Simulation summary

When Al5 Zn2 (C2/m) (biaxially strained by -3% in the (001) plane) is calculated with PBE, the electronic density of states near the Fermi level (within about 0.2 eV) is 0.379 states/eV per atom and the mean in-plane stress σ<sub>∥</sub> (positive = tensile) is -1.475 GPa. We ran SCAN on Re3B (Cmcm) and found that its electronic density of states near the Fermi level (within about 0.2 eV) is 0.538 states/eV per atom. We ran LDA on Ti5CN4 (Immm) (-1.6% uniaxial strain along [001]) and found that its electronic density of states near the Fermi level (within about 0.2 eV) is 0.377 states/eV per atom. When MnRh2Ge (Fm-3m) (on the lattice of MnCo2Ge) is calculated with PBE, the electronic density of states near the Fermi level (within about 0.2 eV) is 0.516 states/eV per atom, the mean magnitude of the group velocity on the Fermi surface is 3.695 10⁵ m/s, the spin polarization ratio near the Fermi energy is -13.62 % and the largest on-site spin moment is 3.472 μB. When LaAgZn (P-6m2) (on the lattice of LaAgCu) is calculated with vdW-DF, the electronic density of states near the Fermi level (within about 0.2 eV) is 0.915 states/eV per atom and the mean magnitude of the group velocity on the Fermi surface is 3.681 10⁵ m/s. We ran PBEsol on Bh CoPt (P-6m2) (at 8 GPa) and found that its electronic density of states near the Fermi level (within about 0.2 eV) is 0.975 states/eV per atom, its mean magnitude of the group velocity on the Fermi surface is 3.745 10⁵ m/s, its spin polarization ratio near the Fermi energy is -62.90 % and its largest on-site spin moment is 1.860 μB. In experiments on CoPt (P4/mmm) at ambient pressure, the ordered moment is 1.7 μB (powder, for Co, neutron diffraction). We ran PBEsol on Mn1 Ni1 Rh1 Sn1 (F-43m) (at a pressure of 15 GPa) and found that its electronic density of states near the Fermi level (within about 0.2 eV) is 0.703 states/eV per atom, its mean magnitude of the group velocity on the Fermi surface is 4.096 10⁵ m/s, its spin polarization ratio near the Fermi energy is -31.48 % and its largest on-site spin moment is 3.462 μB. When Ce1 Li2 (Fd-3m) is calculated with PBEsol, the electronic density of states near the Fermi level (within about 0.2 eV) is 2.567 states/eV per atom, the spin polarization ratio near the Fermi energy is 65.55 % and the largest on-site spin moment is 1.227 μB. When a two-dimensional (2D) nanosheet of S1 Se3 Sn1 V1 (biaxial strain ε<sub>∥</sub> = -0.8%) is calculated with RPBE, the electronic density of states near the Fermi level (within about 0.2 eV) is 0.448 states/eV per atom, the spin polarization ratio near the Fermi energy is 59.60 % and the largest on-site spin moment is 1.013 μB. We ran PBEsol on Ga1 Nb1 Se4 (P2/m) and found that its electronic density of states near the Fermi level (within about 0.2 eV) is 0.356 states/eV per atom. When Ce1 Dy1 Fe2 Si2 (P4mm) (biaxially strained by -0.5% in the (001) plane) is calculated with PBEsol, the electronic density of states near the Fermi level (within about 0.2 eV) is 1.761 states/eV per atom, the spin polarization ratio near the Fermi energy is -58.78 %, the largest on-site spin moment is 4.700 μB, the E<sub>strain</sub> is 0.767 meV atom⁻¹ and the mean in-plane stress σ<sub>∥</sub> (positive = tensile) is -1.232 GPa. When a two-dimensional (2D) nanosheet of Re1 S1 Se1 is calculated with r²SCAN+SOC, the electronic density of states near the Fermi level (within about 0.2 eV) is 0.294 states/eV per atom. When Os (P63/mmc) (+2.25% biaxial strain in the (0001) plane, other dimensions held) is calculated with PBEsol, the electronic density of states near the Fermi level (within about 0.2 eV) is 0.606 states/eV per atom, the mean magnitude of the group velocity on the Fermi surface is 7.564 10⁵ m/s, the E<sub>strain</sub> is 42.75 meV atom⁻¹ and the mean in-plane stress σ<sub>∥</sub> (positive = tensile) is 20.49 GPa. We ran PBEsol on Ti1 W3 (P2/m) and found that its electronic density of states near the Fermi level (within about 0.2 eV) is 0.849 states/eV per atom. When ordered Sn<sub>0.1</sub>Ge<sub>0.9</sub> (Imm2) (biaxially strained by -3% in the (100) plane) is calculated with r²SCAN (remark: doubtful), the electronic density of states near the Fermi level (within about 0.2 eV) is 0.014 states/eV per atom. We ran PBE on TiW2Ta2 (Cm) and found that its electronic density of states near the Fermi level (within about 0.2 eV) is 1.103 states/eV per atom. We ran PBEsol on Mo1 N1 W1 (Imma) (under +3% shear between [100] and [001]) and found that its electronic density of states near the Fermi level (within about 0.2 eV) is 0.500 states/eV per atom, its E<sub>strain</sub> is 4.588 meV atom⁻¹ and its tangential stress is 4.079 GPa. When As1 K1 Pb1 (P6<sub>3</sub>/mmc) is calculated with PBEsol, the electronic density of states near the Fermi level (within about 0.2 eV) is 0.579 states/eV per atom. When Cu2 Ni3 Sn2 (Cm) (biaxially strained by +2.4% in the (100) plane, cell otherwise fixed) is calculated with PBE, the electronic density of states near the Fermi level (within about 0.2 eV) is 0.649 states/eV per atom, the E<sub>strain</sub> is 12.86 meV atom⁻¹ and the mean in-plane stress σ<sub>∥</sub> (positive = tensile) is 5.358 GPa. We ran PBE on Mo1 S2 Te2 V1 (P-6m2) (fixed WMoS<sub>2</sub>Te<sub>2</sub> cell) and found that its electronic density of states near the Fermi level (within about 0.2 eV) is 0.540 states/eV per atom, its spin polarization ratio near the Fermi energy is -41.83 % and its largest on-site spin moment is 0.808 μB. We ran PBEsol on In1 Ni4 Zr1 (F-43m) and found that its electronic density of states near the Fermi level (within about 0.2 eV) is 0.855 states/eV per atom. When Fe3Co2Mn (P-3m1) is calculated with LDA, the electronic density of states near the Fermi level (within about 0.2 eV) is 1.143 states/eV per atom, the spin polarization ratio near the Fermi energy is 19.22 % and the largest on-site spin moment is 2.570 μB. When cubic Laves phase CaAl<sub>2</sub> (at a pressure of 1.5 GPa) is calculated with r²SCAN, the electronic density of states near the Fermi level (within about 0.2 eV) is 0.421 states/eV per atom. When In1 P1 (P-6m2) is calculated with PBE+D3(BJ), the electronic density of states near the Fermi level (within about 0.2 eV) is 0.504 states/eV per atom, the mean magnitude of the group velocity on the Fermi surface is 8.284 10⁵ m/s and the energy difference ΔE with respect to the wurtzite phase is 340.1 meV atom⁻¹. We ran PBEsol on Zr2AlN (P63/mmc) and found that its electronic density of states near the Fermi level (within about 0.2 eV) is 0.385 states/eV per atom. We ran LDA on ordered NiGe<sub>0.5</sub>Si<sub>0.5</sub> (P2<sub>1</sub>) and found that its electronic density of states near the Fermi level (within about 0.2 eV) is 0.342 states/eV per atom. When hexagonal MnTe (biaxially strained by -1% in the (0001) plane) is calculated with PBEsol (remark: doubtful), the electronic density of states near the Fermi level (within about 0.2 eV) is 0.191 states/eV per atom. When Al4 Ni3 Pt1 (P4/mmm) is calculated with PBEsol, the electronic density of states near the Fermi level (within about 0.2 eV) is 0.412 states/eV per atom. When Ag1 Ta2 (P-3m1) is calculated with PBE, the electronic density of states near the Fermi level (within about 0.2 eV) is 0.758 states/eV per atom, the mean magnitude of the group velocity on the Fermi surface is 4.809 10⁵ m/s, the Voigt–Reuss–Hill shear modulus is 45.15 GPa, the VRH-averaged elastic modulus E is 124.0 GPa, the c<sub>11</sub> is 244.5 GPa and the c<sub>12</sub> is 116.2 GPa. When FeCl2 (P42/mnm) (-1.6% biaxial strain in the (001) plane) is calculated with PBE (remark: not the ground state; doubtful), the electronic density of states near the Fermi level (within about 0.2 eV) is 1.200 states/eV per atom and the E<sub>strain</sub> is 1.715 meV atom⁻¹. When N2 Nb1 Ti1 (P-6m2) is calculated with PBEsol, the electronic density of states near the Fermi level (within about 0.2 eV) is 0.454 states/eV per atom and the mean magnitude of the group velocity on the Fermi surface is 3.761 10⁵ m/s. When B4 Ge1 Zn1 (Pmmm) (at a pressure of 3 GPa) is calculated with LDA, the electronic density of states near the Fermi level (within about 0.2 eV) is 0.196 states/eV per atom.